First-principles data

Task: estimate the r²SCAN result for FeRh₃ (I4/mmm, #139).
Answer: first-neighbor distance r(Fe–Rh) 2.67 angstrom and distance between nearest rhodium atoms 2.67 angstrom

Q: What does r²SCAN give for BeZr (Cmcm, #63)?
A: The number of 4d electrons per zirconium atom in filled states is 2.9 and the centroid of the occupied Zr 4d PDOS (EF = 0) is -1.41 eV.

When SbP2O7 (P21/c) is measured, the volume is 13.17 Å³/atom (diffraction).
Task: estimate the r²SCAN result for SbP2O7 (P21).
Answer: V/N 14.1 Å³ per atom

Task: estimate the r²SCAN+rVV10 result for NiPt₂Te₆ (C2/m, #12).
Answer: N(EF) 0.32 per eV per atom

Q: What does r²SCAN give for F₉Li₂NpTl₃ (P3̄m1, #164)?
A: The V/N is 15.5 Å³ per atom.

Q: What does r²SCAN+U give for BaF₈In₂Ti (P2/m, #10)?
A: The average Bader volume of Ba is 25.7 Å3, the average Bader volume of In is 29.6 Å3, the average Bader volume of Ti is 6.5 Å3 and the average Bader volume of F is 15.8 Å3.

Task: estimate the r²SCAN result for ordered CoGa₀.₈Al₀.₂ (P4/mmm, #123).
Answer: first-neighbor distance r(Co–Ga) 2.46 angstrom and first-neighbor distance r(Co–Al) 2.47 angstrom

Q: What does r²SCAN give for As₂NiSc (I4/mmm, #139)?
A: The orbital-resolved DOS at EF for Sc 3d (eV⁻¹ per Sc atom) is 0.46, the orbital-resolved DOS at EF for Ni 3d (eV⁻¹ per Ni atom) is 0.88, the orbital-resolved DOS at EF for As 4s (eV⁻¹ per As atom) is 0.024 and the orbital-resolved DOS at EF for As 4p (eV⁻¹ per As atom) is 0.29.

Q: What does r²SCAN give for Au₄InPd (C2/m, #12)?
A: The plasma energy is 6.61 eV, the root-mean-square Fermi velocity is 9.74 ×10⁵ m/s, the ρλ is 11.9 ×10⁻¹⁶ Ω m², the lowest Drude plasma frequency is 6.20 eV, the highest plasma frequency ωp in any direction is 7.23 eV and the electrical resistivity times electron mean free path (ρ·λ) for transport along the best axis is 10.3 ×10⁻¹⁶ Ω m².

Task: estimate the HSE06 result for InOF-1 (C₁₆H₈In₂O₁₀).
Answer: calculated energy band gap 4.41 eV

Task: estimate the r²SCAN result for Ca₂In₃Zn (Cm, #8) (remark: metallic, and in good metals electrons carry most of the heat).
Answer: κe (Wiedemann–Franz, 300 K) 23 W m⁻¹ K⁻¹, K/G 1.63, longitudinal wave velocity 3.98 km/s, shear sound velocity 2.31 km/s, average sound speed v_avg 2.56 km/s, Debye characteristic temperature 260 K and minimal lattice thermal conductivity (k_min) 0.55 W m⁻¹ K⁻¹

Q: What does HSE06 give for Li4Ba2SrP4 (Immm)?
A: The calculated energy band gap is 1.09 eV.

Task: estimate the r²SCAN+rVV10 result for InMnSe₃Y (Cmcm, #63).
Answer: conduction-band density-of-states effective mass 4.1 m_e, conduction-band effective DOS at 300 K 2.1e+20 cm⁻³, energy difference from the first conduction band to the next with the same spin 0.00 eV, mh* 0.95 m_e, m*_DOS,h 1.6 m_e and effective density of states in the valence band at 300 K 4.9e+19 cm⁻³

Q: What does r²SCAN give for As₂CaRb₂Zn (Ibam, #72)?
A: The r2SCAN band gap without spin-orbit coupling is 1.34 eV.

Q: What does r²SCAN+U+rVV10 give for Na2Mn2(C2O4)3·2H2O (P21/c)?
A: The conduction-band density-of-states effective mass is 19 m_e, the conduction-band effective DOS at 300 K is 2.1e+21 cm⁻³, the energy difference from the first conduction band to the next with the same spin is 0.00 eV, the m*_DOS,h is 20 m_e, the effective density of states in the valence band at 300 K is 2.3e+21 cm⁻³ and the E(VB) − E(VB−1) in the spin channel of the valence-band maximum is 0.00 eV.

Task: estimate the r²SCAN result for terbium tetraboride (P4/mbm, #127).
Answer: formation energy per atom -0.68 eV/atom